Calculated properties

With DFT-HSE06, we obtain for neutral interstitial Ar in monoclinic CaMnGe2O7 in C2 (33-atom cell) (remark: doubtful: the cell, or its vacuum, may be too small for this result) a calculated largest gap near EF of 2.875 eV and a calculated occupied-unoccupied gap of 2.875 eV.

With DFT-PBEsol, we obtain for Cu substituting for Nb in fergusonite YNbO4 in C2/c (1 in 4) a calculated largest gap near EF of 2.663 eV and a calculated occupied-unoccupied gap of 0.200 eV. In the lab, undoped YNbO4 (C2/c) shows a band gap of 4.1 eV.

Calculations on H substituting for O (next to 2 Zr) in monoclinic Pb2ZrTiO6 in Cm (1 in 18) with DFT-r2SCAN yield a calculated largest gap near EF of 2.707 eV and a calculated occupied-unoccupied gap of 0.000 eV.

With SG4, we obtain for RbTaP2O8 in C2/m a calculated largest gap near EF of 3.436 eV and a calculated occupied-unoccupied gap of 3.436 eV.

Calculations on Pb substituting for Si in monoclinic Ag2ZnSiO4 in Pc (1 in 4) with GW (G₀W₀@PBEsol) (remark: doubtful) yield a calculated largest gap near EF of 0.873 eV.

Calculations on monoclinic NaHf2VF11 in C2/m with r²SCAN+D3(BJ) yield a calculated largest gap near EF of 5.401 eV and a calculated occupied-unoccupied gap of 2.298 eV.

Calculations on tetragonal CaAl2S4 in I422 with DFT-r2SCAN yield a calculated largest gap near EF of 4.027 eV and a calculated occupied-unoccupied gap of 4.027 eV. When CaAl2S4 (Fddd) is measured, the optical gap is 4.83 eV (at 13 K, by optical absorption, on a single crystal).

Calculations on Sb substituting for Bi (3-fold site) in rhombohedral CaBi2TiO6 in R3 (1 in 6) with DFT-HSE06 yield a calculated largest gap near EF of 4.035 eV and a calculated occupied-unoccupied gap of 4.035 eV.